rVV10 predicts that C2I4O2Pt2 (space group C2/c, #15) ((010) plane strained biaxially by +0.8%) (remark: doubtful) has a hole conductivity effective mass (directional harmonic mean) of 2.082 m0.
r2SCAN meta-GGA gives Pb5STe4 (space group R-3m, #166) ((11-20) plane strained biaxially by +0.75%) a hole conductivity effective mass (directional harmonic mean) of 0.145 m0, an E(ε) − E(0) of 0.926 meV atom⁻¹ and an average in-plane normal stress (+ tensile, − compressive) of 0.613 GPa.
r2SCAN+D3(BJ) gives Hf2Ti2SnS10 (space group C2/m) (+1.6% biaxial strain in the (100) plane) a hole conductivity effective mass (directional harmonic mean) of 0.743 m0, an E(ε) − E(0) of 3.055 meV atom⁻¹ and an average in-plane normal stress (+ tensile, − compressive) of 1.522 GPa.
rev-vdW-DF2 gives WSSe (space group Pm, #6) (+2.25% [001] uniaxial strain, lateral dimensions fixed) a hole conductivity effective mass (directional harmonic mean) of 0.868 m0, an E(ε) − E(0) of 1.102 meV atom⁻¹ and a tension-positive uniaxial stress of 0.906 GPa.
AM05 predicts that Sn5GeN8 (space group R-3m, #166) has a hole conductivity effective mass (directional harmonic mean) of 0.794 m0.
AK13 predicts that moly disulfide (space group P-6m2, #187) (pressurized to 2 GPa) has a hole conductivity effective mass (directional harmonic mean) of 0.822 m0 and a median ħω of optical transitions of 4.002 eV. In the lab, MoS2 (2H, P63/mmc) at ambient pressure shows a hole mass of 0.8 m_e (in the basal plane, 20 K, ARPES).
mBEEF predicts that C24H14N2O2S2 (space group P21/c, #14) (remark: doubtful) has a hole conductivity effective mass (directional harmonic mean) of 4.572 m0.
GGA-PBEsol predicts that HgPbZn8Se6Te4 (space group C2, #5) (remark: doubtful) has a hole conductivity effective mass (directional harmonic mean) of 1.462 m0.
TASK gives PbCO3 (space group Pmmn) (at 8 GPa) (remark: doubtful) a hole conductivity effective mass (directional harmonic mean) of 2.505 m0.
mBEEF predicts that Rb2NaFeBr6 (space group Fm-3m) (on the lattice of Cs2NaFeBr6) (remark: doubtful) has a hole conductivity effective mass (directional harmonic mean) of 1.541 m0.
rVV10 gives C4H20Cl6Ir2O6 (space group P-1) (remark: doubtful) a hole conductivity effective mass (directional harmonic mean) of 8.415 m0.
TASK predicts that K2NiF4-type dicalcium germanate ((001) plane strained biaxially by +1.5%) has a hole conductivity effective mass (directional harmonic mean) of 1.366 m0.
r2SCAN+D3(BJ) gives AuC6F5 (space group Cmcm, #63) (remark: doubtful) a hole conductivity effective mass (directional harmonic mean) of 0.736 m0.
mTASK gives Be2Hg2ZnTe5 (space group I-4m2, #119) a hole conductivity effective mass (directional harmonic mean) of 0.253 m0.
HSE06 hybrid DFT gives SrO6Br2 (space group C2/c, #15) (using the BaO6Br2 cell parameters) (remark: doubtful) a hole conductivity effective mass (directional harmonic mean) of 3.958 m0.
GGA-PBEsol gives Cd3MnTe4 (space group R3m, #160) a hole conductivity effective mass (directional harmonic mean) of 0.163 m0 and a maximum local spin moment of 4.255 μB.
TASK gives C26H12F6P2S4 (space group P-1, #2) (remark: doubtful) a hole conductivity effective mass (directional harmonic mean) of 4.073 m0.
r2SCAN meta-GGA predicts that InBiNb2O8 (space group I-4) has a hole conductivity effective mass (directional harmonic mean) of 1.598 m0.
TASK predicts that CsHgScCl6 (space group P312) (remark: doubtful) has a hole conductivity effective mass (directional harmonic mean) of 6.436 m0.
mBJ predicts that CuBi3O6 (space group P2/m, #10) has a hole conductivity effective mass (directional harmonic mean) of 2.458 m0.
rVV10 gives C7H3F2As (space group P21/m) (remark: doubtful) a hole conductivity effective mass (directional harmonic mean) of 2.572 m0.
GGA-PBEsol gives LiSbSe2 (space group R-3m, #166) a hole conductivity effective mass (directional harmonic mean) of 0.659 m0, a VRH shear modulus G of 26.52 GPa, a VRH Young's modulus of 66.10 GPa, a C11 of 90.51 GPa and a C12 of 27.06 GPa.
rVV10 predicts that CClAs (space group I4mm, #107) (remark: doubtful) has a hole conductivity effective mass (directional harmonic mean) of 1.215 m0.
GGA-PBEsol predicts that scheelite strontium tungsten oxide (+3% [110] uniaxial strain, lateral dimensions fixed) (remark: doubtful) has a hole conductivity effective mass (directional harmonic mean) of 2.432 m0.
r2SCAN meta-GGA gives CsInZnF6 (space group P312, #149) (remark: doubtful) a hole conductivity effective mass (directional harmonic mean) of 6.219 m0.
GGA-PBEsol predicts that CaPb2Te3 (space group Immm) (+1% uniaxial strain along [010], other dimensions held) has a hole conductivity effective mass (directional harmonic mean) of 0.150 m0, an E(ε) − E(0) of 1.050 meV atom⁻¹ and a tension-positive uniaxial stress of 1.089 GPa.
SCAN predicts that C8H6S2 (space group P21/c, #14) (uniaxial [001] strain of -1.5%) has a hole conductivity effective mass (directional harmonic mean) of 5.378 m0.
optB88-vdW gives MgLa2Te4 (space group R-3m, #166) a hole conductivity effective mass (directional harmonic mean) of 0.631 m0.
TM gives C30H20OS (space group P-1, #2) (remark: doubtful) a hole conductivity effective mass (directional harmonic mean) of 3.143 m0.
SG4 gives LiAg2TaSe4 (space group I-4) (-4.5% uniaxial strain along [100], other dimensions held) (remark: doubtful) a hole conductivity effective mass (directional harmonic mean) of 1.504 m0.
r2SCAN meta-GGA gives Ca6HfS8 (space group Fm-3m, #225) (+3% [111] uniaxial strain, lateral dimensions fixed) a hole conductivity effective mass (directional harmonic mean) of 0.697 m0, an E(ε) − E(0) of 6.227 meV atom⁻¹ and a tension-positive uniaxial stress of 2.842 GPa.
r2SCAN+D3(BJ)-ATM predicts that C18H10Cl2O2Se2 (space group P-1, #2) has a hole conductivity effective mass (directional harmonic mean) of 5.983 m0.